bismuth antimonate (BiSbO4) [Pnna], at a pressure of 5 GPa by PET-MAD-S 1.6 (machine-learned potential) → enthalpy relative to the P-4m2 phase -346.0 meV/atom
InGa2AlP4 [Amm2], -2% (100) biaxial strain by DFT-PBEsol → longest Al–neighbour distance in the first coordination sphere 2.396 Å, lattice strain perpendicular to the (100) planes 1.360 %
SrNi2Ag3 [P6/mmm], +1% biaxial strain in the (0001) plane by MACE-MPA-0 (machine-learned potential) → energy difference ΔE with respect to the unstrained lattice 1.187 meV/atom, average of the two in-plane principal stresses (tension taken as positive) 0.960 GPa
ordered Zr0.5Ti0.5Si2 [Amm2], +2% (001) biaxial strain by PW91 → density of electronic states g(E) within roughly 0.2 eV on either side of the Fermi level 0.261 states/eV per atom
Sc2TaVO8 [I-4], -2% biaxial strain in the (001) plane by DFT (r2SCAN) → average of the two in-plane principal stresses (tension taken as positive) -8.979 GPa
Sn3SiGe4 [Amm2], +1.6% uniaxial strain along [001], other dimensions held by GFN1-xTB (tight binding) → energy difference ΔE with respect to the unstrained lattice 1.542 meV/atom, uniaxial stress (tension positive) 1.182 GPa
Na2TaNbO6 [R3], +2% biaxial strain in the (0001) plane by DFT (r2SCAN) → energy difference ΔE with respect to the unstrained lattice 7.221 meV/atom, average of the two in-plane principal stresses (tension taken as positive) 4.915 GPa
calcite-type scandium borate [R-3c], +3.6% (0001) biaxial strain by DFT-PBE → a 4.963 Å, c-axis lattice parameter 14.91 Å, D_calc 3.250 g/cm³, ⟨dNN⟩ 1.557 Å, minimum distance from B to its nearest neighbors 1.401 Å, longest B–neighbour distance in the first coordination sphere 1.401 Å; vs experiment: unstrained ScBO3 (G0_1 type, R-3c): a = 4.76, c = 15.3 Å; unstrained ScBO3 (calcite type, R-3c): density 3.45 g/cm³
TiCrAlC [P3m1], at a pressure of 6 GPa by DFT-PBEsol → a 2.888 Å, c-axis lattice parameter 25.94 Å, D_calc 4.922 g/cm³, ⟨dNN⟩ 2.155 Å, minimum distance from Al to its nearest neighbors 2.621 Å, longest Al–neighbour distance in the first coordination sphere 2.888 Å
Na2AgCuO4 [Amm2], +1% (100) biaxial strain by SevenNet-0 (machine-learned potential) → volume 15.2 A^3/atom
TiCr2NbO8 [Cmmm] by DFT (LDA) (remark: doubtful: it includes the strain energy of another functional's geometry) → enthalpy of formation -2.67 eV atom⁻¹
Rb2Na2Se3S3 [Cm] by PET-MAD-S 1.6 (machine-learned potential) (remark: without LO-TO splitting) → highest optical phonon frequency at Γ 430 cm-1
IrAgCuIn [Pmmm], -1.5% (001) biaxial strain by PET-MAD-S 1.6 (machine-learned potential) → energy difference ΔE with respect to the unstrained lattice 5.541 meV/atom, average of the two in-plane principal stresses (tension taken as positive) -4.003 GPa
ordered Hf0.6Zr0.4Se2 [P-3m1], +0.5% (0001) biaxial strain by PBE+D3(BJ) → energy difference ΔE with respect to the unstrained lattice 0.532 meV/atom, average of the two in-plane principal stresses (tension taken as positive) 0.685 GPa
LiMoP2O8 [P21/c], -4.5% [100] uniaxial strain by CHGNet 0.3.0 (machine-learned potential) → energy difference ΔE with respect to the unstrained lattice 4.414 meV/atom, uniaxial stress (tension positive) -2.066 GPa
Li2PdH4 [I4/mmm] by MACE-MPA-0 (machine-learned potential) → volume 9.8 A^3/atom
ordered Ge0.125Si0.875C [P3m1] by DFT-PBEsol → hole effective mass mh* harmonically averaged over directions 0.629 m₀
Sn4Ge3C [P-43m], -1.2% [111] uniaxial strain by CHGNet 0.3.0 (machine-learned potential) → energy difference ΔE with respect to the unstrained lattice 0.254 meV/atom, uniaxial stress (tension positive) -0.220 GPa
Mg4AuBi2Sb3 [Pm] by revTPSS → density of electronic states g(E) within roughly 0.2 eV on either side of the Fermi level 0.083 states/eV per atom
RbInS2 [I-42d], at a pressure of 1.5 GPa by DFT (LDA) → volume 26.6 A^3/atom; vs experiment: RbInS2 (C2/c) at ambient pressure: volume 29.33 Å³/atom (diffraction)
LaYAl2O6 [R32], -0.8% [0001] uniaxial strain by DFT-PBE → a 5.369 Å, c-axis lattice parameter 12.90 Å, D_calc 5.843 g/cm³, ⟨dNN⟩ 2.001 Å, minimum distance from La to its nearest neighbors 2.416 Å, longest La–neighbour distance in the first coordination sphere 2.416 Å
Be3NBi [Pmmm] by PET-OMat-S (machine-learned potential) (remark: without LO-TO splitting) → highest optical phonon frequency at Γ 845 cm-1
MgZn3S2Se2 [P3m1] by DFT (r2SCAN) → frequency of the lowest Γ-point optical mode (negative values denote imaginary frequencies) 45.84 cm-1
niobium (Nb) by MS2 → volume 17.7 A^3/atom; vs experiment: volume 17.98 Å³/atom (diffraction)